With PBE+D3, we obtain for Mg₃H₂Cl₄ (space group I4/mmm) an effective mass of electrons of 0.39 m_e. Calculations on the PbCdSeTe(112̄0) surface (space group R3m) (8.5 Å film) with GGA-PBEsol yield an ionization potential of 4.69 eV. Calculations on an ultrathin sheet of BiSbSTe₂ (space group R3m) (1 layer) with PBE+D3(BJ) yield a mean nearest-neighbour (NN) spacing of 2.962 Å, a vertical height h between the lowest and highest atoms of 6.969 Å and an a-axis length of 4.173 Å. Calculations on a neutral tungsten vacancy (site 1 of 4) in ordered WS₁.₂₅Se₀.₇₅ (space group P1) (24-atom cell, from the pure elements) with SevenNet-0+D3(BJ) (machine-learned potential) yield an E_form of 3.61 eV. With GGA-PBE, we obtain for the In₂GaN₃(100) surface (space group Cmc2₁) (10.4 Å film) an ionization potential of 5.16 eV. Calculations on Cd6Se2STe3 (space group P31m) with PET-OMat-S (machine-learned potential) yield an E_form of -0.52 eV atom⁻¹. With HSE, we obtain for the chalcopyrite copper aluminum ditelluride(110) surface (4.2 Å film) an ionization potential of 5.98 eV. With PBE+D3(BJ), we obtain for a sheet of WMo2ReS8 (space group Pm) (1 layer) a mean nearest-neighbour (NN) spacing of 2.390 Å, a vertical height h between the lowest and highest atoms of 3.200 Å, an a-axis length of 3.140 Å and a lattice parameter b of 11.02 Å. Calculations on Bi₂PCl₂I (space group Pmn2₁) with HSE yield a computed energy gap of 1.54 eV. Calculations on the (100) surface of Al5P3As2 (space group Imm2) (7.9 Å film) with PBE+D3 yield an E_vac − E_CBM of 4.40 eV. Calculations on ordered InP₀.₅As₀.₅ (space group Pm) with PET-OMAD-S (machine-learned potential) yield an E_form of -0.20 eV atom⁻¹. Calculations on a sheet of Nb3MoS8 (space group Cm) (2 layers) with rev-vdW-DF2 yield a D(E) averaged from about 0.2 eV below to about 0.2 eV above E_F of 0.546 states/eV per atom. With MACE-MPA-0 (machine-learned potential), we obtain for cubic GeTe (space group Fm-3m) a V/N of 27.1 Å^3/atom. Experimentally, it has a volume of 27.16 Å³/atom (diffraction). With PET-MAD-S 1.6 (machine-learned potential), we obtain for Mg3ZnCd2S3Se3 (space group Cm) a Voigt–Reuss–Hill shear modulus of 20.09 GPa, a Hill Young's modulus E_H of 53.73 GPa, a maximum phonon frequency at Γ (simulation cell) of 342.1 cm-1, an energy relative to the composition-weighted average of MgZnSSe and MgCdSSe in their R3m forms of -4.819 meV per atom, a Poisson's ratio from the Hill-averaged bulk and shear moduli of 0.337 and a polycrystalline P-wave velocity of 4.571 km/s. Calculations on Mg2Zn3O5 (space group Cm) with r²SCAN yield an a-axis length of 5.588 Å, a lattice parameter b of 3.228 Å and a lattice parameter c of 13.25 Å. Calculations on rock-salt rubidium hydride (space group Fm3̄m) with GGA-PBEsol yield a V/N of 26.0 Å^3/atom. In experiments on it, the volume is 27.35 Å³/atom (298 K, diffraction). With GGA-PBEsol, we obtain for KMnFeAs₂ (space group Cmme) a net spin moment of 0.54 μ_B/atom. Calculations on TiO2(B) (space group C2/m) with r²SCAN yield a V/N of 11.9 Å^3/atom. Experimentally, TiO2 (P42/mnm) has a volume of 10.41 Å³/atom (diffraction). Calculations on a neutral copper interstitial in PtCuAl₃ (space group P3̄m1) (30-atom cell, from the pure elements) with SevenNet-0 (machine-learned potential) yield an E_form of 0.02 eV. With SCAN, we obtain for the CaMg₂Bi₂(0001) surface (space group P3̄m1) (22.8 Å film) a computed E_g (direct) of 0.808 eV. Calculations on lanthanum substituting for gadolinium in gadolinium monoxide (GdO) (space group F4̄3m) (1 in 16) with r²SCAN yield a D(E) averaged from about 0.4 eV below to about 0.4 eV above E_F of 0.283 states/eV per atom, a spin polarization near the Fermi level of 69.29 %, a total spin moment per cell of 119.9 μB and a max. atomic spin moment m_s of 7.014 μB. With HSE06@PBE, we obtain for AlBN₂ (space group P3m1) a computed E_g (direct) of 6.547 eV. With LAK, we obtain for the ordered Hf₀.₅Zr₀.₅Se₂(100) surface (space group I4̄m2) (7.9 Å film) (remark: doubtful: the cell's symmetry or starting geometry may have kept it from a lower structure) an E_vac − E_CBM of 4.87 eV. Calculations on boron substituting for silicon (site 1 of 3) in SnSi₂Ge₃ (space group P2) (1 in 8) with PW91 (remark: doubtful: it includes the strain energy of another functional's geometry) yield an energy of substitution of 1.00 eV. With GGA-PBE, we obtain for Ag2CaNI (space group P4/mmm) a V/N of 20.8 Å^3/atom. Calculations on a (010) slab of hafnium silicate (HfSiO₄) (space group Cmmm) (9.8 Å film) with GGA-PBE yield an ionization potential of 6.79 eV. With GGA-PBEsol, we obtain for LiLaBi₂ (space group P4/nmm) an a-axis length of 4.525 Å, a lattice parameter c of 10.62 Å, a crystallographic density D_x of 8.611 g/cm^3, a mean nearest-neighbour (NN) spacing of 3.055 Å and a min. internuclear distance of 2.836 Å. Calculations on the hexagonal rubidium antimonide(0001) surface (space group P6₃/mmc) (16.7 Å film) with revPBE+D3(BJ) yield an ionization potential of 1.96 eV. When Rb3Sb (P63/mmc) is measured, the ionisation energy is 2.2 eV (film, effective photoemission threshold of photocathode). With GGA-PBE, we obtain for silicon substituting for nitrogen (next to 3 Al and 1 Ga) in ordered Ga₀.₅Al₁.₅NAs (space group R3m) (1 in 8) (remark: doubtful: it includes the strain energy of another functional's geometry) an energy of substitution of 1.65 eV. Calculations on lead substituting for indium in Li₂PdIn (space group F4̄3m) (1 in 8) with PET-OMat-S (machine-learned potential) yield an energy of substitution of 0.28 eV. With SCAN, we obtain for Si2GeC (space group I212121) an E_form of 0.24 eV atom⁻¹. With PBE+D3(BJ), we obtain for nickel chromate (NiCrO₄) (space group C2/m) a V/N of 10.5 Å^3/atom. As measured, NiCrO4 (Cmcm) has a volume of 11.57 Å³/atom (diffraction).